{"formula": "trigonal FeNiBe2O4", "sg": "No. 164", "xc": "r2SCAN+U", "remark": "the magnetic order is undecided", "maximum on-site magnetic moment [μB]": 3.97, "magnetization [T]": 0.98, "magnitude of the spin polarisation of the Fermi-level density of states [%]": 100, "energetic preference for ferromagnetism over the lowest-lying alternative ordering [meV per magnetic atom]": 0.0}
{"formula": "tetragonal BaRaBr4", "sg": "No. 123", "xc": "hybrid DFT (HSE06)", "calculated Eg [eV]": 5.62}
{"formula": "orthorhombic SnP2S", "sg": "No. 31", "xc": "hybrid DFT (HSE06)", "calculated lowest direct bandgap [eV]": 0.92}
{"formula": "orthorhombic Sn2IrCa", "sg": "No. 63", "xc": "DFT-PBE", "magnetic moment per atom [μ_B/atom]": 0.00}
{"formula": "monoclinic Na2LiScO2N6", "sg": "No. 12", "xc": "DFT (r2SCAN)", "clamped-ion permittivity ε∞ computed with the r2SCAN functional": 2.94}
{"formula": "rhombohedral SnY2Tl2S5", "sg": "No. 160", "case": "gap: HSE06, wavelength: 589, thickness: 500", "xc": "an independent-particle absorption spectrum (r2SCAN+rVV10, shifted to HSE06's gap)", "calculated blueshift of the optical absorption onset from the electronic band gap [eV]": 0.71, "spread of the absorption onset energy E_onset between polarisations [eV]": 0.18, "α at λ = 589 nm [per μm]": 2.71, "photovoltaic efficiency limit for an absorber thickness of 500 nm [%]": 11.4, "refractive index at 589 nm": 3.15, "Δn(589 nm)": 0.240}
{"formula": "cubic GaCu", "sg": "No. 221", "xc": "r2SCAN+rVV10", "upper edge of the occupied d band [eV]": -3.02}
{"formula": "LaCr2Si2", "sg": "I4/mmm", "xc": "DFT-PBE", "mass per unit volume [g/cm3]": 5.53, "energy above the lowest-energy combination of other phases [meV atom⁻¹]": 101, "crystal binding energy relative to isolated atoms [eV/atom]": 4.73, "density of states at the Fermi level [per eV per atom]": 0.42}
{"formula": "tetragonal calcium thioaluminate", "sg": "No. 82", "xc": "DFT-PBE", "formation enthalpy [eV/atom]": -1.38}
{"formula": "SrBe(OH)4", "sg": "C2", "xc": "r2SCAN+rVV10", "mass per unit volume [g/cm3]": 3.13, "energy above the lowest-energy combination of other phases [meV atom⁻¹]": 27, "crystal binding energy relative to isolated atoms [eV/atom]": 4.58}
{"formula": "CsCoFeO4", "sg": "P312", "xc": "r2SCAN+U", "mass per unit volume [g/cm3]": 4.04}
{"formula": "melilite-type V2CoK2O7", "xc": "r2SCAN+U", "mass per unit volume [g/cm3]": 2.92, "energy above the lowest-energy combination of other phases [meV atom⁻¹]": -29}
{"formula": "hexagonal VUPa", "sg": "No. 194", "xc": "DFT-PBE", "mass per unit volume [g/cm3]": 15.32, "energy above the lowest-energy combination of other phases [meV atom⁻¹]": 71, "crystal binding energy relative to isolated atoms [eV/atom]": 6.13, "density of states at the Fermi level [per eV per atom]": 1.93}
{"formula": "tetragonal lanthanum phosphate", "sg": "No. 88", "expt.": "LaPO4 (P21/c): volume 12.66 Å³/atom (diffraction)", "xc": "DFT (r2SCAN)", "average volume per atom [Å³/atom]": 12.4}
{"formula": "tetragonal CoKO2", "sg": "No. 122", "xc": "hybrid DFT (HSE06)", "maximum on-site magnetic moment [μB]": 2.84, "magnetization [T]": 0.00, "energetic preference for ferromagnetism over the lowest-lying alternative ordering [meV per magnetic atom]": -285}
{"formula": "CsCrF4", "sg": "P-62m", "expt.": "Curie-Weiss temperature -145 K (from the magnetic susceptibility)", "xc": "r2SCAN+U fit to orders", "Weiss temperature θ from a fit to spin-configuration energies [K]": -73}